At the DFT (r2SCAN) level, Al$_2$InN$_3$ (Cc, #9) shows a K/G of 1.82, a longitudinal sound velocity of 8.07 km s⁻¹, a transverse wave speed c$_T$ of 4.54 km s⁻¹, an average speed of sound of 5.05 km s⁻¹, a Debye temp. of 658 K and a κ$_{min}$ of 1.8 W m-1 K-1.
According to DFT (r2SCAN), N$_3$SbSc$_4$ (P6$_3$/mmc, #194) (remark: metallic, and in good metals electrons carry most of the heat) has a K/G of 1.58, a longitudinal sound velocity of 7.44 km s⁻¹, a transverse wave speed c$_T$ of 4.36 km s⁻¹, an average speed of sound of 4.83 km s⁻¹, a Debye temp. of 597 K and a κ$_{min}$ of 1.5 W m-1 K-1.
According to r2SCAN+U, HfO$_7$Si$_2$V (C2, #5) has a K/G of 2.10, a longitudinal sound velocity of 7.19 km s⁻¹, a transverse wave speed c$_T$ of 3.88 km s⁻¹, an average speed of sound of 4.33 km s⁻¹, a Debye temp. of 569 K and a κ$_{min}$ of 1.6 W m-1 K-1.
At the DFT (r2SCAN) level, OsSbSe (P2$_1$/c, #14) shows a K/G of 1.49, a longitudinal sound velocity of 5.08 km s⁻¹, a transverse wave speed c$_T$ of 3.02 km s⁻¹, an average speed of sound of 3.35 km s⁻¹, a Debye temp. of 366 K and a κ$_{min}$ of 0.84 W m-1 K-1.
According to DFT (r2SCAN), N$_5$TiZr$_4$ (I4/m, #87) (remark: metallic, and in good metals electrons carry most of the heat) has a K/G of 1.67, a longitudinal sound velocity of 8.28 km s⁻¹, a transverse wave speed c$_T$ of 4.78 km s⁻¹, an average speed of sound of 5.31 km s⁻¹, a Debye temp. of 698 K and a κ$_{min}$ of 1.9 W m-1 K-1.
According to DFT (r2SCAN), AuCuF$_6$Zn (C2/c, #15) has a K/G of 3.50, a longitudinal sound velocity of 3.84 km s⁻¹, a transverse wave speed c$_T$ of 1.75 km s⁻¹, an average speed of sound of 1.97 km s⁻¹, a Debye temp. of 248 K and a κ$_{min}$ of 0.73 W m-1 K-1.
According to r2SCAN+U, InMoO$_4$ (Cmmm, #65) has a K/G of 2.37, a longitudinal sound velocity of 7.19 km s⁻¹, a transverse wave speed c$_T$ of 3.74 km s⁻¹, an average speed of sound of 4.18 km s⁻¹, a Debye temp. of 543 K and a κ$_{min}$ of 1.6 W m-1 K-1.
At the r2SCAN+U level, Mg14FeVO16 (P4/mmm) shows a K/G of 1.35, a longitudinal sound velocity of 9.32 km s⁻¹, a transverse wave speed c$_T$ of 5.69 km s⁻¹, an average speed of sound of 6.29 km s⁻¹, a Debye temp. of 886 K and a κ$_{min}$ of 2.6 W m-1 K-1.
According to r2SCAN+rVV10, C$_{16}$H$_{40}$Br$_6$Mg$_4$O$_5$ (I-4, #82) has a K/G of 1.86, a longitudinal sound velocity of 3.01 km s⁻¹, a transverse wave speed c$_T$ of 1.69 km s⁻¹, an average speed of sound of 1.88 km s⁻¹, a Debye temp. of 251 K and a κ$_{min}$ of 0.72 W m-1 K-1.
According to DFT (r2SCAN), AgPF$_6$ (silver(I) hexafluorophosphate) (R-3, #148) has a K/G of 2.69, a longitudinal sound velocity of 2.69 km s⁻¹, a transverse wave speed c$_T$ of 1.34 km s⁻¹, an average speed of sound of 1.51 km s⁻¹, a Debye temp. of 192 K and a κ$_{min}$ of 0.55 W m-1 K-1.
At the DFT (r2SCAN) level, high-temperature hexagonal barium aluminum oxide shows a K/G of 2.34, a longitudinal sound velocity of 6.02 km s⁻¹, a transverse wave speed c$_T$ of 3.14 km s⁻¹, an average speed of sound of 3.51 km s⁻¹, a Debye temp. of 425 K and a κ$_{min}$ of 1.1 W m-1 K-1. Experiment gives BaAl2O4 (P63) a Debye temperature of 428 K (polycrystal, calorimetric, relaxation calorimetry).
According to r2SCAN+rVV10, AsLa$_3$S$_6$ (Cmc2$_1$, #36) has a K/G of 2.47, a longitudinal sound velocity of 4.14 km s⁻¹, a transverse wave speed c$_T$ of 2.12 km s⁻¹, an average speed of sound of 2.38 km s⁻¹, a Debye temp. of 236 K and a κ$_{min}$ of 0.52 W m-1 K-1.
According to r2SCAN+rVV10, C$_{20}$H$_{24}$N$_6$NiO$_4$ (P-1, #2) has a K/G of 2.94, a longitudinal sound velocity of 3.57 km s⁻¹, a transverse wave speed c$_T$ of 1.73 km s⁻¹, an average speed of sound of 1.94 km s⁻¹, a Debye temp. of 279 K and a κ$_{min}$ of 0.91 W m-1 K-1.
According to DFT (r2SCAN), Ca7TaSi2N9 (P21/m) has a K/G of 1.62, a longitudinal sound velocity of 7.04 km s⁻¹, a transverse wave speed c$_T$ of 4.10 km s⁻¹, an average speed of sound of 4.54 km s⁻¹, a Debye temp. of 561 K and a κ$_{min}$ of 1.5 W m-1 K-1.
According to DFT (r2SCAN), Ga$_4$Ni$_3$Y (P4/mmm, #123) (remark: metallic, and in good metals electrons carry most of the heat) has a K/G of 3.12, a longitudinal sound velocity of 4.88 km s⁻¹, a transverse wave speed c$_T$ of 2.31 km s⁻¹, an average speed of sound of 2.60 km s⁻¹, a Debye temp. of 310 K and a κ$_{min}$ of 0.85 W m-1 K-1.
At the DFT (r2SCAN) level, Ag$_4$ScZn$_5$ (P4/mmm, #123) (remark: metallic, and in good metals electrons carry most of the heat) shows a K/G of 3.02, a longitudinal sound velocity of 4.17 km s⁻¹, a transverse wave speed c$_T$ of 2.00 km s⁻¹, an average speed of sound of 2.25 km s⁻¹, a Debye temp. of 265 K and a κ$_{min}$ of 0.71 W m-1 K-1.
At the DFT (r2SCAN) level, B$_2$F$_2$O$_3$Sn (P31m, #157) shows a K/G of 1.25, a longitudinal sound velocity of 5.47 km s⁻¹, a transverse wave speed c$_T$ of 3.40 km s⁻¹, an average speed of sound of 3.75 km s⁻¹, a Debye temp. of 509 K and a κ$_{min}$ of 1.4 W m-1 K-1.
According to DFT (r2SCAN), AsNbO$_5$ (P4/n, #85) has a K/G of 1.09, a longitudinal sound velocity of 5.29 km s⁻¹, a transverse wave speed c$_T$ of 3.40 km s⁻¹, an average speed of sound of 3.73 km s⁻¹, a Debye temp. of 478 K and a κ$_{min}$ of 1.2 W m-1 K-1.
At the DFT (r2SCAN) level, Rh2O3(III)-type indium sesquioxide shows a K/G of 2.46, a longitudinal sound velocity of 6.08 km s⁻¹, a transverse wave speed c$_T$ of 3.13 km s⁻¹, an average speed of sound of 3.50 km s⁻¹, a Debye temp. of 449 K and a κ$_{min}$ of 1.3 W m-1 K-1.
According to DFT (r2SCAN), AuCa$_2$N (Cmcm, #63) (remark: metallic, and in good metals electrons carry most of the heat) has a K/G of 1.94, a longitudinal sound velocity of 4.23 km s⁻¹, a transverse wave speed c$_T$ of 2.34 km s⁻¹, an average speed of sound of 2.61 km s⁻¹, a Debye temp. of 288 K and a κ$_{min}$ of 0.68 W m-1 K-1.
According to r2SCAN+rVV10, I-Cu2MoS4 (I-42m) has a K/G of 1.49, a longitudinal sound velocity of 3.93 km s⁻¹, a transverse wave speed c$_T$ of 2.34 km s⁻¹, an average speed of sound of 2.59 km s⁻¹, a Debye temp. of 280 K and a κ$_{min}$ of 0.63 W m-1 K-1.
At the DFT (r2SCAN) level, BO$_5$PYb (P3$_2$21, #154) shows a K/G of 1.87, a longitudinal sound velocity of 5.76 km s⁻¹, a transverse wave speed c$_T$ of 3.22 km s⁻¹, an average speed of sound of 3.58 km s⁻¹, a Debye temp. of 482 K and a κ$_{min}$ of 1.4 W m-1 K-1.
According to DFT (r2SCAN), AsMnPdPt$_4$ (P4/mmm, #123) (remark: metallic, and in good metals electrons carry most of the heat) has a K/G of 2.81, a longitudinal sound velocity of 4.39 km s⁻¹, a transverse wave speed c$_T$ of 2.16 km s⁻¹, an average speed of sound of 2.42 km s⁻¹, a Debye temp. of 288 K and a κ$_{min}$ of 0.77 W m-1 K-1.
According to DFT (r2SCAN), CuPd$_5$ (Cmmm, #65) (remark: metallic, and in good metals electrons carry most of the heat) has a K/G of 3.32, a longitudinal sound velocity of 4.65 km s⁻¹, a transverse wave speed c$_T$ of 2.16 km s⁻¹, an average speed of sound of 2.43 km s⁻¹, a Debye temp. of 297 K and a κ$_{min}$ of 0.84 W m-1 K-1.
According to DFT (r2SCAN), Au$_2$Ca$_5$Sn (I4/mcm, #140) (remark: metallic, and in good metals electrons carry most of the heat) has a K/G of 2.04, a longitudinal sound velocity of 3.57 km s⁻¹, a transverse wave speed c$_T$ of 1.94 km s⁻¹, an average speed of sound of 2.17 km s⁻¹, a Debye temp. of 210 K and a κ$_{min}$ of 0.44 W m-1 K-1.
According to DFT (r2SCAN), Al (aluminium) (P-62m, #189) (remark: metallic, and in good metals electrons carry most of the heat) has a K/G of 4.43, a longitudinal sound velocity of 6.38 km s⁻¹, a transverse wave speed c$_T$ of 2.66 km s⁻¹, an average speed of sound of 3.01 km s⁻¹, a Debye temp. of 353 K and a κ$_{min}$ of 1.0 W m-1 K-1. As measured, Al (Fm-3m) has a longitudinal speed of sound of 6.26 km/s (polycrystal, 293 K) and a mean speed of sound of 3.42 km/s (Debye average of CRC Handbook measured speeds). As measured, Al (phase not stated) has a transverse speed of sound of 3040 m/s, or 3.04 km/s (polycrystal, 293 K, isotropic, unbounded solid) and a Debye temperature of 428 K (limit as T approaches 0 K).
At the r2SCAN+U level, F$_6$GaMnRb (P312, #149) shows a K/G of 2.59, a longitudinal sound velocity of 3.96 km s⁻¹, a transverse wave speed c$_T$ of 2.00 km s⁻¹, an average speed of sound of 2.24 km s⁻¹, a Debye temp. of 260 K and a κ$_{min}$ of 0.67 W m-1 K-1.
At the r2SCAN+U level, MnSc6O12 (R-3) shows a K/G of 2.06, a longitudinal sound velocity of 8.68 km s⁻¹, a transverse wave speed c$_T$ of 4.71 km s⁻¹, an average speed of sound of 5.26 km s⁻¹, a Debye temp. of 705 K and a κ$_{min}$ of 2.0 W m-1 K-1.
At the r2SCAN+U level, Mo$_2$O$_{13}$P$_3$ (P-1, #2) shows a K/G of 1.64, a longitudinal sound velocity of 4.99 km s⁻¹, a transverse wave speed c$_T$ of 2.89 km s⁻¹, an average speed of sound of 3.21 km s⁻¹, a Debye temp. of 392 K and a κ$_{min}$ of 1.0 W m-1 K-1.
According to DFT (r2SCAN), AgMg$_8$Pd$_2$ (C2/m, #12) (remark: metallic, and in good metals electrons carry most of the heat) has a K/G of 2.34, a longitudinal sound velocity of 4.71 km s⁻¹, a transverse wave speed c$_T$ of 2.46 km s⁻¹, an average speed of sound of 2.75 km s⁻¹, a Debye temp. of 308 K and a κ$_{min}$ of 0.76 W m-1 K-1.
According to DFT (r2SCAN), Al$_{20}$Cr$_2$Y (Fd-3m, #227) (remark: metallic, and in good metals electrons carry most of the heat) has a K/G of 1.63, a longitudinal sound velocity of 7.20 km s⁻¹, a transverse wave speed c$_T$ of 4.18 km s⁻¹, an average speed of sound of 4.64 km s⁻¹, a Debye temp. of 548 K and a κ$_{min}$ of 1.4 W m-1 K-1.
At the DFT (r2SCAN) level, BaIn$_3$MgRh (Pmma, #51) (remark: metallic, and in good metals electrons carry most of the heat) shows a K/G of 2.17, a longitudinal sound velocity of 3.36 km s⁻¹, a transverse wave speed c$_T$ of 1.79 km s⁻¹, an average speed of sound of 2.00 km s⁻¹, a Debye temp. of 203 K and a κ$_{min}$ of 0.45 W m-1 K-1.